Simulation summary

Within GGA-PBEsol, La2IrAg (R3m) is found to have a V/N of 28 Å3/atom. YTeI (P4/nmm) was studied in GGA-PBEsol, where its V/N equals 30 Å3/atom. Within HSE06, GaAl4N2As3 (R3m) ((0001)-plane biaxial strain: +1.5%) is found to have a V/N of 18 Å3/atom. Within GGA-PBEsol, BaHBrCl (Pm) (-1% biaxial strain in the (001) plane) is found to have a V/N of 26 Å3/atom. Within PBEsol+U, VInF3 (Pm-3m) is found to have a V/N of 15 Å3/atom. B2Al2PSb2As (C2) was studied in GGA-PBEsol, where its V/N equals 20 Å3/atom. Within BEEF-vdW, Hf2SSe2Te (P3m1) (-0.75% [11-20] uniaxial strain) is found to have a V/N of 28 Å3/atom. GeSi2 (I-4m2) ((001)-plane biaxial strain: -1%) was studied in Tersoff (force field), where its V/N equals 21 Å3/atom. LiVI3 (P63/mmc) was studied in MACE-MPA-0 (machine-learned potential) (remark: not the ground state), where its V/N equals 39 Å3/atom. TaIrNi (Imm2) was studied in r²SCAN, where its V/N equals 14 Å3/atom. scandium oxysulfide (P-3m1) ((0001)-plane biaxial strain: -1.5%) was studied in WC, where its V/N equals 13 Å3/atom. When unstrained Sc2O2S (P63/mmc) is measured, the volume is 13.43 Å³/atom (diffraction). Sc2SSeH2 (P-3m1) was studied in MACE-MPA-0+D3(BJ) (machine-learned potential), where its V/N equals 13 Å3/atom. PdV2O6 (C2/m) was studied in r²SCAN, where its V/N equals 15 Å3/atom. CoNiGeSi3 (R3m) (-0.8% uniaxial strain along [0001]) was studied in GGA-PBEsol, where its V/N equals 13 Å3/atom. Within HSE06, In2SeI4 (I4/mmm) is found to have a V/N of 43 Å3/atom. Within PET-OMat-S (machine-learned potential), AgYTe2 (R3m) is found to have a V/N of 39 Å3/atom. InGa3As2Sb2 (Amm2) was studied in AM05, where its V/N equals 28 Å3/atom. Within PET-MAD-S 1.6+D3(BJ) (machine-learned potential), Li2MgCdP2 (P-4m2) is found to have a V/N of 18 Å3/atom. Fr2PdH6 (Fm-3m) was studied in optB86b-vdW, where its V/N equals 20 Å3/atom. rhombohedral graphite (carbon) (pressurized to 2 GPa) was studied in vdW-DF3-opt1, where its V/N equals 8 Å3/atom. In experiments on C (R-3m) at ambient pressure, the volume is 8.74 Å³/atom (diffraction). Within r²SCAN, SrPdP (I41md) (-1.5% [100] uniaxial strain) is found to have a V/N of 22 Å3/atom. Within HSE06, Cd2Sn2SSe3 (P3m1) is found to have a V/N of 32 Å3/atom. tungsten dioxide (R3m) was studied in optB88-vdW, where its V/N equals 12 Å3/atom. Experiment gives WO2 (P21/c) a volume of 11.09 Å³/atom (diffraction). V3Mo5 (P4/mmm) was studied in LDA, where its V/N equals 14 Å3/atom.